| Crystal | Space group | Functional | Remark | Volume [Å³ per atom] | measured |
|---|---|---|---|---|---|
| zinc-blende cadmium sulfide | - | PBE | - | 25.9 | volume = 24.81 Å³/atom (diffraction) |
| GaBNP | P-6m2 | PBEsol+D3(BJ) | - | 14.3 | - |
| NiCo5FeMn | P4/mmm | PBEsol | - | 10.4 | - |
| ordered Sn0.25Si0.75 | P2/m | SevenNet-l3i5 (machine-learned potential) | - | 23.7 | - |
| rutile VO2 | P42/mnm | PET-OMat-S (machine-learned potential) | doubtful: it relaxed to a cell whose proportions differ from the given one's by over 8% | 10.3 | volume = 9.77 Å³/atom (diffraction) |
| Al3BN4 | P-43m | r2SCAN | - | 9.2 | - |
| ordered AlAs0.5Sb0.5 | P3m1 | SCAN | - | 26.0 | - |
| 1T-platinum diselenide | - | rVV10 | - | 21.9 | volume = 20.18 Å³/atom (diffraction) |
| W2HfMoSe8 | P1 | vdW-DF2 | - | 24.2 | - |
| TaNaN2 | R-3m | r2SCAN | - | 11.9 | - |
| Ga4Na | I4/mmm | PET-OMAD-S (machine-learned potential) | - | 19.6 | volume = 20.17 Å³/atom (diffraction) |
| sodium thallide | Pm-3m | MACE-MPA-0 (machine-learned potential) | - | 29.4 | NaTl (Fd-3m): volume = 26.19 Å³/atom (diffraction) |
| K2WBr6 | Fm-3m | r2SCAN | - | 31.0 | - |
| alpha-tin | - | GFN1-xTB (tight binding) | - | 34.4 | volume = 34.19 Å³/atom (diffraction) |
| InBNP | P3m1 | MACE-MPA-0 (machine-learned potential) | - | 14.2 | - |
| ordered In0.25Ga0.25Al0.5As0.5Sb0.5 | Pm | LDA | - | 26.5 | - |